DFT (r2SCAN) predicts that fcc Sn has a formation enthalpy of 0.25 eV atom⁻¹. Experiment gives Sn (gray, Fd-3m) a formation enthalpy of -2.1 kJ/mol, or -0.0218 eV/atom (298 K, relative to white Sn). hybrid DFT (HSE06) predicts that SrAcO2I (Cmcm) has a formation enthalpy of -2.90 eV atom⁻¹. DFT (r2SCAN) gives NaRhS2 (R-3m) a formation enthalpy of -0.93 eV atom⁻¹. DFT (r2SCAN) gives Li3TiS3Br (R3m) a formation enthalpy of -1.48 eV atom⁻¹. DFT (r2SCAN) gives TaVO5 (Cc) a formation enthalpy of -2.80 eV atom⁻¹. HSE06+D3 predicts that SrCaSeS3 (C2) has a formation enthalpy of -1.61 eV atom⁻¹. r2SCAN+rVV10 predicts that KNaSn (P63/mmc) has a formation enthalpy of -0.12 eV atom⁻¹. r2SCAN+rVV10 predicts that CsICl2 (R-3m) has a formation enthalpy of -1.39 eV atom⁻¹. Experiment gives it a formation enthalpy of -511 kJ/mol (powder, reaction calorimetry with aqueous silver nitrate).